| Compound | Space group | Functional | Atomic volume [Å3/atom] | expt. |
|---|---|---|---|---|
| Pt | Cmcm | r²SCAN | 15 | Pt (Fm-3m): volume 15.08 Å³/atom (diffraction) |
| intermetallic LuPd | Cmcm | r²SCAN+SOC | 21 | LuPd (Pm-3m): volume 19.91 Å³/atom (diffraction) |